hexagonal V₂GeN in P6₃/mmc by rev-vdW-DF2 -> E_form -0.84 eV/atom
monoclinic Bi₂Sb₂S₂Te₃Se in Cm by rVV10 -> E_form -0.24 eV/atom
orthorhombic HgCs₂Cl in Cmcm by BEEF-vdW (remark: doubtful) -> electronic DOS in a window of about ±0.2 eV centered on the Fermi energy 0.554 states/eV per atom
Cd4SeTe3 in P4/mmm by r2SCAN meta-GGA -> electronic DOS in a window of about ±0.2 eV centered on the Fermi energy 0.324 states/eV per atom
orthorhombic Pd₂TiZr₃ in Amm2 by PET-OMat-S (machine-learned potential) -> isotropic shear modulus μ (Hill approximation) 38.52 GPa, polycrystalline Young's modulus (Hill) 104.3 GPa, Γ-point frequency of the computational cell's topmost phonon branch 222.9 cm⁻¹, mixing energy relative to Zr₂Pd and Ti₂Pd in the I4/mmm structure 21.45 meV/atom, polycrystalline Poisson's ratio ν (Hill average) 0.353, polycrystalline longitudinal sound velocity 4.696 km s⁻¹
tetragonal In₂La₄O in I4/mmm by SevenNet-0 (machine-learned potential) -> isotropic shear modulus μ (Hill approximation) 10.52 GPa, polycrystalline Young's modulus (Hill) 29.58 GPa, C11 101.9 GPa, C12 55.41 GPa, C13 32.32 GPa, C33 59.07 GPa
monoclinic La₄N₂S₃ in C2/c by DFT (PBEsol) -> V/N 22.8 Å³ per atom
trigonal Mo₄S₅Se₃ in P3m1 by rVV10 -> theoretical density 5.533 g/cm³, mean nearest-neighbor separation 2.481 Å, a-axis lattice constant 3.266 Å, Mo-site bond length averaged over the 6 nearest neighbours 2.486 Å
TiAuIn2 in P4/mmm by r2SCAN meta-GGA (remark: without LO-TO splitting) -> highest-frequency Γ mode without LO–TO splitting 225 cm⁻¹
tetragonal Pd₃La₄O₈ in I4/mmm, -0.8% biaxial strain in the (001) plane by r2SCAN meta-GGA (remark: without LO-TO splitting) -> highest-frequency Γ mode without LO–TO splitting 621 cm⁻¹
tetragonal SnHg₂CdTe₄ in I4̄ by r2SCAN meta-GGA -> theoretical density 6.227 g/cm³, mean nearest-neighbor separation 2.887 Å, a-axis lattice constant 6.735 Å, lattice parameter c 13.44 Å, Sn-site bond length averaged over the 4 nearest neighbours 3.081 Å
monoclinic Ge₃Pb₃C₂ in Cm by r2SCAN meta-GGA -> E_form 0.69 eV/atom
rhombohedral CaSrNI in R3m, on the lattice of SrCaNBr by RS-DDH -> calculated energy gap 3.15 eV
tetragonal Na₂Cs₂SeTe in P4mm by PBEsol+SOC -> calculated smallest direct gap 1.859 eV
trigonal Nb₂TaSiC₄ in P3m1 by PET-OMat-S (machine-learned potential) -> C44 33.55 GPa, polycrystalline Poisson's ratio ν (Hill average) 0.367, polycrystalline longitudinal sound velocity 6.218 km s⁻¹, polycrystalline transverse sound velocity 2.854 km s⁻¹, Debye temperature from elastic constants 402.7 K
monoclinic TlSbF₄ in C2, +2% biaxial strain in the (001) plane, other dimensions held by DFT (PBEsol) (remark: doubtful: it relaxed to a cell whose proportions differ from the given one's by over 8%) -> lowest ω_opt(Γ) (< 0 if imaginary) 39.47 cm⁻¹
MgTe in F-43m, -2% biaxial strain in the (111) plane by DFT (PBEsol) -> calculated energy gap 2.34 eV [experiment: unstrained MgTe (F-43m): band gap 3.6 eV]
MgHgSe2 in P21/m by GW (G0W0 from r2SCAN) -> calculated energy gap 1.54 eV
Hf2Ni2GaSb in I-42d by SevenNet-l3i5 (machine-learned potential) -> C44 30.40 GPa, Γ-point frequency of the computational cell's topmost phonon branch 231.3 cm⁻¹, polycrystalline Poisson's ratio ν (Hill average) 0.370, polycrystalline longitudinal sound velocity 4.339 km s⁻¹, polycrystalline transverse sound velocity 1.970 km s⁻¹, Debye temperature from elastic constants 250.9 K
tetragonal Ni₂PtSc₃ in P4/mmm by rev-vdW-DF2 -> V/N 16.3 Å³ per atom
tetragonal NiRuMo₂ in I4/mmm by SCAN -> electronic DOS in a window of about ±0.2 eV centered on the Fermi energy 0.493 states/eV per atom, Fermi velocity averaged over the Fermi surface 6.615 10⁵ m/s
tetragonal Cu₂Ti₂Si₂AsP in P4mm by LAK -> V/N 14.4 Å³ per atom
tetragonal FePdOTe in P4/nmm, at 1.5 GPa by DFT (PBEsol) (remark: without LO-TO splitting) -> highest-frequency Γ mode without LO–TO splitting 571 cm⁻¹
hexagonal GaTa₂ZrC₂ in P6₃mc by SCAN -> electronic DOS in a window of about ±0.4 eV centered on the Fermi energy 0.292 states/eV per atom